First-principles data

Au1 Co4 Cu5 Hf6 (Amm2) by GGA-PBEsol => volume 15.2 Å3/atom
Ti2InN (R-3m) by v2-sregTM => calculated bandgap 0.00 eV [measured: Ti2InN (Cr2AlC type, P63/mmc): band gap 0 eV (a metal, no gap)]
Cu1 Ni1 P2 Sr2 (P-6m2) by vdW-DF-cx => density of states within about 0.4 eV of the Fermi energy 0.442 states/eV per atom
Al2 Ca3 Ga4 (C2/m), neutral antisite aluminum on the calcium sublattice (Al(Ca)) (12-fold site), 27-atom cell by DFT-LDA => density of states within about 0.4 eV of the Fermi energy 0.412 states/eV per atom
Ba4 O10 Ru3 (Cmce), ruthenium-site iron (Fe(Ru)) (site 1 of 2), 1 in 6 by GGA-PBEsol => density of states within about 0.4 eV of the Fermi energy 0.524 states/eV per atom, spin polarization around the Fermi energy -6.98 %, largest single-site spin moment (m_max) 1.148 μB
C3 Hf5 N4 Zr2 (Cm), zirconium-site bismuth (Bi(Zr)) (next to 3 C and 3 N), 1 in 6 by HSE => density of states within about 0.4 eV of the Fermi energy 0.189 states/eV per atom
RuTlF6 (R-3m) by r²SCAN => calculated bandgap 1.48 eV
TiVO4 (I41md), (100) surface, 9.7 Å film by MACE-MPA-0 (machine-learned potential) => surface formation energy 0.42 J m⁻²
In3 Sc1 Ti3 (10-10) (P6_3/m), 14.2 Å film by MACE-MPA-0 (machine-learned potential) => surface formation energy 1.57 J m⁻²
pyrite-type PdSe2 (001), 12.5 Å film by r²SCAN => workfunction 4.97 eV [measured: PdSe2 (puckered pentagonal layered, Pbca): work function 4.88 eV (film, 20 layers, Kelvin probe force microscopy)]
ordered Hf0.25Zr0.75S2 (R-3m) by rVV10 (remark: doubtful: it includes the strain energy of another functional's geometry) => heat of formation -1.67 eV per atom
H1 I1 O1 Sr1 (11-20) (P6_3mc), 10.5 Å film by MACE-MPA-0 (machine-learned potential) => surface formation energy 0.29 J m⁻²
Ag3 Cl16 Cr3 Rb6 Se2 (P1), far pair by HLE17 (remark: doubtful: the run may have ended in a false, metastable or unconverged electronic or spin state) => total spin moment m_s of the cell 10.98 μB
RhPt3Sb8 (R-3), neutral Sb vacancy (next to 3 Pt and 1 Sb), 24-atom cell by GGA-PBEsol => density of states within about 0.4 eV of the Fermi energy 0.421 states/eV per atom
Al1 Pd2 Sr1 Zn1 (100) (I-4m2), 4.2 Å film by r²SCAN (remark: doubtful) => workfunction 3.41 eV
2H-BaNiO3, barium-site scandium (Sc(Ba)), 1 in 6 by HSE => length of lattice vector a 5.649 Å, c-axis lattice parameter 4.852 Å, change in average atomic volume 0.258 %
ordered Sn0.125Ge0.6875Si0.1875 (Pm), neutral silicon monovacancy (V(Si)) (next to 1 Ge, 1 Si and 2 Sn), 32-atom cell, from the pure elements by BEEF-vdW (remark: doubtful: it includes the strain energy of another functional's geometry) => ΔE_f 0.85 eV
C1 N6 Ta5 W2 (P3m1) by GGA-PBEsol => bulk modulus K 363 GPa
Cd1 Na1 S3 Sb1 (110) (C2/c), 8.5 Å film by LAK => calculated bandgap 0.92 eV
H6 Mg2 Sr1 (P4/mmm), neutral hydrogen monovacancy (V(H)) (site 3 of 3), 72-atom cell by HISS => calculated largest energy gap near the Fermi level 2.031 eV, calculated energy gap between occupied and unoccupied states 1.634 eV, total spin moment m_s of the cell 1 μB, largest single-site spin moment (m_max) 0.024 μB
Pb5CdS6 (C2/m) by GGA-PBEsol => volume 24.7 Å3/atom
Ag2 Hg1 Se4 Si1 (100) (I-42m), 8.8 Å film by HSE => calculated smallest direct gap 1.014 eV
Ag4 Sr9 Y1 Zn2 (Cm), middle pair by PET-MAD-S 1.6 (machine-learned potential) (remark: doubtful: the cell, or its vacuum, may be too small for this result) => pair interaction energy (negative = attractive) 0.081 eV
Al1 Ga1 P1 Sb1 (Pm) by HSE06@PBE => calculated bandgap 1.01 eV
keithconnite (Pd20Te7), palladium-site silver (Ag(Pd)) (site 3 of 4), 1 in 20 by r²SCAN (remark: doubtful: the result may have an error that comes from the set-up or the analysis) => average distance from the dopant site to its 10 nearest neighbors 2.929 Å
Co3NiPt4 (I4/mmm) by GGA-PBEsol => density of states within about 0.4 eV of the Fermi energy 1.261 states/eV per atom, spin polarization around the Fermi energy -53.05 %, largest single-site spin moment (m_max) 1.847 μB, magnetocrystalline anisotropy energy (positive for an easy axis) 0.763 meV atom⁻¹, magnetocrystalline anisotropy energy density (positive for an easy axis) 9.470 MJ/m³, M_orb for the most magnetic atomic species 0.094 μB
Cd2 Hg3 Te7 Zn2 (P1), mercury-site indium (In(Hg)) (site 3 of 3), 1 in 6 by r²SCAN => length of lattice vector a 4.561 Å, cell length b 10.25 Å, c-axis lattice parameter 11.22 Å, average distance from the dopant site to its 4 nearest neighbors 2.884 Å, change in average atomic volume 1.246 %
As1 Ga3 N1 Sb1 (100) (Imm2), 11.2 Å film by SevenNet-0 (machine-learned potential) => surface formation energy 0.25 J m⁻²
ordered Hg0.2Zn0.8Te (11-20) (R3m), 4.4 Å film by r²SCAN => electron affinity χ 3.29 eV
Al5 As25 B5 Ga13 Si2 (Cm), middle pair by GFN1-xTB (tight binding) => pair interaction energy (negative = attractive) 0.190 eV
Pt3 Ti2 (010) (Cmcm), 7.1 Å film by rev-vdW-DF2 => workfunction 4.63 eV
Hf1 S6 Se2 Zr3 (P2/m), zirconium-site tantalum (Ta(Zr)) (site 3 of 3), 1 in 6 by r²SCAN+D3(BJ) (remark: doubtful: the moment doesn't fit the electron count, so bands are partly filled on this k-mesh) => total spin moment m_s of the cell 0.557 μB, largest single-site spin moment (m_max) 0.246 μB